{"formula": "PbCdSeTe", "sg": "P4/nmm", "case": "at 4 GPa", "xc": "MS-B86bl", "volume [Å³/atom]": 27.3}
{"formula": "ordered Sr0.5Ca0.5P2", "sg": "C2", "case": "at 3 GPa", "xc": "PET-OMat-S (machine-learned potential)", "remark": "doubtful: it relaxed to a cell whose proportions differ from the given one's by over 8%", "volume [Å³/atom]": 21.0}
{"formula": "PtHf2Si2", "sg": "Immm", "xc": "OFR2", "volume [Å³/atom]": 16.2}
{"formula": "C8H6Se2", "sg": "P2_1/c", "xc": "rVV10", "volume [Å³/atom]": 12.0}
{"formula": "Ca7In3O2", "sg": "Cmmm", "case": "at 1.5 GPa", "xc": "MACE-MPA-0 (machine-learned potential)", "volume [Å³/atom]": 23.6}
{"formula": "Mn2KF7", "sg": "Cmmm", "xc": "r²SCAN", "remark": "doubtful", "volume [Å³/atom]": 13.7}
{"formula": "Hg2Ca3As4", "sg": "C2/m", "xc": "LDA", "volume [Å³/atom]": 21.9}
{"formula": "ordered CsAl0.5In0.5C2O6", "sg": "P-1", "xc": "SevenNet-0 (machine-learned potential)", "volume [Å³/atom]": 15.0}
{"formula": "Ga6InAs6Sb", "sg": "R3m", "case": "at 8 GPa", "xc": "r²SCAN", "volume [Å³/atom]": 22.1}
{"formula": "Ga2Cr2S5", "sg": "P6_3/mmc", "xc": "r²SCAN+rVV10", "volume [Å³/atom]": 19.4}
{"formula": "Cd2Mg4STe5", "sg": "P3m1", "xc": "PBEsol", "volume [Å³/atom]": 24.9}
{"formula": "rock-salt HgTe", "sg": "Fm-3m", "case": "at 1 GPa", "xc": "WC", "volume [Å³/atom]": 26.8, "experimental value": "HgTe (F-43m) at ambient pressure: volume = 33.50 Å³/atom (diffraction)"}